DFT results

When BiTeF (space group P3m1) is calculated with r²SCAN+D3(BJ), the V/N is 24.7 Å³/atom. We ran PBEsol on Y<sub>2</sub>SnN (space group P6<sub>3</sub>/mmc) and found that its V/N is 20.2 Å³/atom. When C<sub>4</sub>H<sub>8</sub>N<sub>2</sub>OS (space group P2<sub>1</sub>/c) (under an applied pressure of 4 GPa) is calculated with rVV10 (remark: doubtful: the cell isn't fully relaxed), the V/N is 8.0 Å³/atom. In experiments on C4H8N2OS (P21/c) at ambient pressure, the volume is 10.29 Å³/atom (298 K, diffraction). We ran r²SCAN on NbW<sub>5</sub>Mo (space group Fmm2) (under biaxial strain of -2% in the (010) plane) and found that its V/N is 15.7 Å³/atom. We ran optB88-vdW on CoCuIn (space group I4mm) (under an applied pressure of 8 GPa) and found that its V/N is 13.6 Å³/atom. When Sn<sub>4</sub>O<sub>5</sub> (space group C2/m) is calculated with PBEsol, the V/N is 15.7 Å³/atom. We ran r²SCAN+rVV10 on SnPAs<sub>2</sub> (space group R3m) and found that its V/N is 22.8 Å³/atom. We ran r²SCAN on Sc<sub>5</sub>Ag<sub>4</sub>Cd (space group P4/mmm) and found that its V/N is 20.3 Å³/atom. We ran WC on NaLa<sub>2</sub>O<sub>3</sub>H (space group Immm) and found that its V/N is 13.5 Å³/atom. We ran SevenNet-l3i5 (machine-learned potential) on MnTe (space group R-3m) and found that its V/N is 23.8 Å³/atom. Measurements on MnTe (P63/mmc) find a volume of 26.62 Å³/atom (diffraction). We ran r²SCAN on Ca3Ag3BiP2 (space group P-6) and found that its V/N is 22.1 Å³/atom. We ran PET-OMat-S (machine-learned potential) on La<sub>2</sub>Y<sub>3</sub>PdPt (space group P-1) and found that its V/N is 28.5 Å³/atom. When CuInSe<sub>2</sub> (space group R-3m) (under biaxial strain of +1.5% in the (0001) plane) is calculated with r²SCAN, the V/N is 20.6 Å³/atom. In the lab, unstrained CuInSe2 (I-42d) shows a volume of 24.24 Å³/atom (diffraction). We ran r²SCAN+D3(BJ) on TiPtS4 (space group P2/m) (at 1.5 GPa) and found that its V/N is 18.4 Å³/atom. When C<sub>6</sub>H<sub>7</sub>N<sub>3</sub>OS (space group P2<sub>1</sub>/c) (under an applied pressure of 2 GPa) is calculated with PET-OMAD-S+D3(BJ) (machine-learned potential), the V/N is 8.8 Å³/atom. In experiments on C6H7N3OS (P21/c) at ambient pressure, the volume is 10.88 Å³/atom (293 K, diffraction). When Cu<sub>2</sub>SnTe<sub>3</sub> (space group Imm2) (under biaxial strain of +1.5% in the (010) plane) is calculated with HISS, the V/N is 29.3 Å³/atom. We ran LDA on cubic spinel Ge<sub>2</sub>SiN<sub>4</sub> (under biaxial strain of -1.5% in the (001) plane) and found that its V/N is 9.0 Å³/atom. When NpAsS (space group P4/nmm) is calculated with PET-OMat-S (machine-learned potential), the V/N is 20.1 Å³/atom. We ran LAK on Sn<sub>5</sub>S<sub>2</sub>SeTe<sub>2</sub> (space group I4mm) and found that its V/N is 31.9 Å³/atom. When Ni<sub>7</sub>AuAl<sub>4</sub> (space group Pm) is calculated with MACE-MPA-0 (machine-learned potential), the V/N is 12.2 Å³/atom. We ran r²SCAN on Hf<sub>4</sub>AuCuC<sub>2</sub> (space group P-6m2) and found that its V/N is 15.8 Å³/atom. We ran r²SCAN+rVV10 on Nb8Re (space group I4/mmm) (at 4 GPa) and found that its V/N is 17.1 Å³/atom. When HfZrW2Se2Te6 (space group Pm) is calculated with rev-vdW-DF2, the V/N is 25.6 Å³/atom. We ran BLYP on NiO (space group I4/m) and found that its V/N is 11.4 Å³/atom. As measured, NiO (Fm-3m) has a volume of 9.12 Å³/atom (diffraction).